First-principles data

With hybrid DFT (HSE06), we obtain for ScInAl2N4 [C2/m] (at 4 GPa) a calculated band gap of 3.21 eV. Calculations on HfZr3O [Pm-3m] with AM05 yield a calculated band gap of 0.00 eV. With r²SCAN+D3(BJ)-ATM, we obtain for Cu₂GeS₂Se [Imm2, no. 44] (-0.5% biaxial strain in the (001) plane) (remark: doubtful: so small a gap may close between the k-points) a calculated band gap of 0.03 eV. Calculations on AlCu₂GaTe₄ [I-4, no. 82] with ωB97X yield a calculated band gap of 5.66 eV. As measured, AlCu2GaTe4 (alloy, I-42d) has a band gap of 1.45 eV (nanostructure). Calculations on NPtTi₃ [Pm-3m, no. 221] with hybrid DFT (HSE06) yield a calculated band gap of 0.00 eV. Calculations on O₅SSc₂Sr₃ [P4/mmm, no. 123] (+2.25% biaxial strain in the (001) plane) with DFT (LDA) yield a calculated band gap of 3.13 eV. With hybrid DFT (HSE06), we obtain for As₃PRh₄Zr₄ [P-43m, no. 215] a calculated band gap of 1.73 eV. Calculations on Al₅As₅GaP [P3m1, no. 156] with hybrid DFT (HSE06) yield a calculated band gap of 2.07 eV. With TASK, we obtain for yttrium nickel borocarbide [I4/mmm, no. 139] (+2.4% biaxial strain in the (100) plane) a calculated band gap of 0.00 eV. Experimentally, unstrained YNi2B2C (I4/mmm) has a band gap of 0 eV (a metal, no gap). Calculations on Ga2Se2S [Cm] (-4.5% biaxial strain in the (100) plane, other dimensions held) with PBE0+SOC yield a calculated band gap of 2.29 eV. With DFT (r2SCAN), we obtain for CaSe₈Sr₃ [P2, no. 3] (+2.4% uniaxial strain along [001]) a calculated band gap of 0.82 eV. Calculations on IGZO [R3m, no. 160] (at 10 GPa) with evGW0@PBEsol yield a calculated band gap of 3.61 eV. Experiment gives InGaZnO4 (R-3m) at ambient pressure a band gap of 3.27 eV (powder, optical gap). Calculations on GaIn₅S₈ [I-4, no. 82] (-1% uniaxial strain along [110]) with hybrid DFT (HSE06) yield a calculated band gap of 0.00 eV. With DD-r²SCANH+SOC, we obtain for Ba3Sc4O9 [R-3] a calculated band gap of 5.88 eV. Calculations on BiCl₆InK₂ [R3, no. 146] with hybrid DFT (HSE06) yield a calculated band gap of 3.11 eV. Calculations on F₆LiRb₂Y [Fm-3m, no. 225] with HSE12 yield a calculated band gap of 9.97 eV.